Simulation summary

SnPtS₄ (space group P2/m, monoclinic), -0.5% biaxial strain in the (100) plane; PET-OMat-S+D3(BJ) (machine-learned potential); lowest q = 0 optical phonon frequency ν_opt (minus sign if imaginary) 102.0 1/cm
ordered KCl₀.₅Br₀.₅ (space group C2/m, monoclinic), +2.25% shear strain between [100] and [010]; DFT (PBEsol); electron band mass 0.40 m_e
Mg3Al2N4 (space group C2/c), +3% biaxial strain in the (100) plane; DFT (PBE); hole effective mass (harmonic mean over directions) 0.675 m_e; strain-induced change in total energy 13.33 meV atom⁻¹; direction-averaged in-plane stress σip (positive for tension) 6.185 GPa
GaB7N8 (space group Imm2); r2SCAN+D3(BJ); hole effective mass (harmonic mean over directions) 0.784 m_e
gallium telluride, freestanding sheet, -2.4% biaxial strain in its plane; HSE06@PBE; EA 3.39 eV
Ge₂Si (space group Pm, monoclinic); DFT (r2SCAN); V/N 21.8 Å3/atom
ordered PbS₀.₅Te₀.₅ (space group Pmm2, orthorhombic), +3% biaxial strain in the (100) plane, other dimensions held; DFT (PBEsol); electron band mass 0.21 m_e
RbAgF₃ (space group Pm-3m, cubic), started as Cmmm; DFT (LDA); V/N 15.4 Å3/atom [lab value: RbAgF3 (I4/mcm): volume = 16.94 Å³/atom (diffraction)]